Computed values

At the GGA-PBE level, Ni2Pt2GeSi3 (space group P4mm, No. 99) (ε_biax = -1% in the (001) plane) shows an electronic DOS in a window of about ±0.2 eV centered on the Fermi energy of 0.285 states/eV per atom, an E_strained − E_unstrained of 2.226 meV per atom and an average of the two in-plane principal stresses (tension taken as positive) of -2.428 GPa. According to PBE+U, Ni2Ag2OF6 (space group Fd-3m, No. 227) has an E_f of -1.75 eV atom⁻¹. At the HSE06@PBE level, GaAlIn2O6 (space group R3, No. 146) (ε_biax = -1% in the (0001) plane) shows a calculated min. direct gap of 3.598 eV. At the r²SCAN level, InIrTh (space group P-62m, No. 189) shows an electronic DOS in a window of about ±0.2 eV centered on the Fermi energy of 0.638 states/eV per atom. According to SevenNet-0 (machine-learned potential), Ti6C5N (space group P-3m1) has an elastic constant C44 of 174.0 GPa, a ν (Hill average) of 0.266, an isotropic aggregate VP of 9.832 km/s, a polycrystalline shear wave velocity of 5.553 km/s and an elastic Debye temperature θD of 850.8 K. According to PBEsol+D3(BJ), GaAlSb2 (space group P3m1) has a calculated min. direct gap of 0.306 eV. At the GGA-PBEsol level, Ni7CoSiGe7 (space group Cm, No. 8) (ε_biax = +2.25% in the (100) plane) shows an E_strained − E_unstrained of 6.878 meV per atom and an average of the two in-plane principal stresses (tension taken as positive) of 3.908 GPa. According to HSE06@PBE, InGaSSe (space group R3m) has a calculated energy band gap of 1.34 eV. According to Stillinger-Weber (force field), ZnCdSSe (space group R3m, No. 160) (ε_biax = +0.5% in the (0001) plane) has a V/N of 23.8 Å3/atom. At the PBE+U level, orthorhombic FeHoO3 shows a cell parameter a of 5.623 Å, a lattice parameter b of 7.680 Å and a c of 5.296 Å. In the lab, FeHoO3 (Pnma) shows a = 5.591, b = 7.602, c = 5.278 Å (diffraction, on the paper's own axes). At the rSCAN level, a nanosheet of BiSbTe3 (ε_biax = +0.75% in plane) shows an electron affinity χ of 4.40 eV. According to r²SCAN, cubic Cs3Sb (1.5 GPa) has a calculated min. direct gap of 1.499 eV. Experiment gives Cs3Sb (alloy, Fd-3m) at ambient pressure a band gap of 1.6 eV (300 K). According to PET-OMAD-S (machine-learned potential), TaTiC (space group Imma, No. 74) (ε_biax = +1.5% in the (001) plane) has a V/N of 13.4 Å3/atom. At the GGA-PBE level, Co2Ir (space group P3m1, No. 156) shows a calculated energy band gap of 0.00 eV. At the SevenNet-l3i5 (machine-learned potential) level, rocksalt ZrN (remark: without LO-TO splitting) shows a highest Γ-point phonon frequency of 452 cm⁻¹. According to PBE+D3, NaAlS2 (space group I41/amd) has an E_f of -1.24 eV atom⁻¹. According to PBE+D3(BJ), VSnS2Se2 (space group P3m1) (-1.6% biaxial strain in the (0001) plane) has an electronic DOS in a window of about ±0.2 eV centered on the Fermi energy of 0.325 states/eV per atom, a spin polarisation in the vicinity of the Fermi level of 69.50 %, a maximum local spin moment of 1.135 Bohr magnetons, an E_strained − E_unstrained of 4.821 meV per atom and an average of the two in-plane principal stresses (tension taken as positive) of -2.355 GPa. According to r²SCAN, ferruccite (NaBF4) has a calculated energy band gap of 9.11 eV. At the r²SCAN level, Pd3LaB (space group Pm-3m, No. 221) (16 GPa) shows a cell parameter a of 4.256 Å, a crystallographic density Dx of 10.10 g cm⁻³, a mean nearest-neighbour distance of 2.305 Å, a shortest Pd–neighbor distance in the first coordination shell of 2.128 Å, a maximum distance from Pd to its first-shell neighbors of 2.128 Å and a volume change of -8.986 %. When Pd3LaB (Pm-3m) at ambient pressure is measured, a = 4.229 Å (diffraction). At the PET-OMat-S (machine-learned potential) level, beta-Si3N4 (uniaxially strained by +1.2% along [1-100]) shows an E_strained − E_unstrained of 1.447 meV per atom and a uniaxial normal stress (compression negative) of 3.751 GPa. According to PBEsol+D3, Al2Ga2N3As (space group Pm, No. 6) (remark: doubtful: it includes the strain energy of another functional's geometry) has an E_f of -0.58 eV atom⁻¹. At the rSCAN level, A15 Nb3Si (8 GPa) shows an electronic DOS in a window of about ±0.2 eV centered on the Fermi energy of 1.209 states/eV per atom. At the rigid-ion Morse (force field) level, Zn4MgO5 (space group R-3m, No. 166) (ε_biax = -1% in the (0001) plane) shows a V/N of 9.0 Å3/atom. At the GGA-PBE level, rocksalt VN shows an elastic constant C44 of 123.9 GPa, a ν (Hill average) of 0.285, an isotropic aggregate VP of 9.238 km/s, a polycrystalline shear wave velocity of 5.062 km/s and an elastic Debye temperature θD of 815.5 K. In the lab, it shows a Debye temperature of 420 K (B1, calorimetric, computed per mole of metal atoms only, low-temperature specific heat). In the lab, VN (Fm-3m) shows a Poisson's ratio of 0.256 (film, VRH average of measured elastic constants). In the lab, VN (cubic, Fm-3m) shows a C44 of 138 GPa (epitaxial single-crystal film on MgO(001), 1.2 um thick, SAW velocity directional variation). According to rSCAN, Fe3Co2Pd (space group Cmmm) has a net magnetic moment μ of 2.19 Bohr magnetons per atom. According to DFT-LDA, a nanosheet of MoTe2 (ε_biax = +1% in plane) has a frequency of the lowest Γ-point optical mode (negative values denote imaginary frequencies) of 119.1 cm⁻¹. At the GGA-PBEsol level, rock-salt SrTe (space group Fm-3m) (+1.6% biaxial strain in the (001) plane) shows a V/N of 37.1 Å3/atom. According to GGA-PBE, Ni4Ir4Ge3Si5 (space group Pm, No. 6) (shear strain of +5.4% between the [100] and [001] directions) has a calculated energy band gap of 0.00 eV. According to DFT-LDA, Al3BN4 (space group P3m1, No. 156) (2 GPa) has a V/N of 9.0 Å3/atom. At the DFT-LDA level, BiSe (space group P63/mmc, No. 194) shows a V/N of 26.6 Å3/atom. Experimentally, BiSe (Fm-3m) has a volume of 26.87 Å³/atom (diffraction). According to HSE06@PBE, AuLiF6 (space group R-3, No. 148) (ε_biax = +0.8% in the (0001) plane) has a calculated min. direct gap of 4.386 eV. According to PET-OMAD-S (machine-learned potential), GaAgC (space group F-43m, No. 216) has a frequency of the lowest Γ-point optical mode (negative values denote imaginary frequencies) of 101.9 cm⁻¹.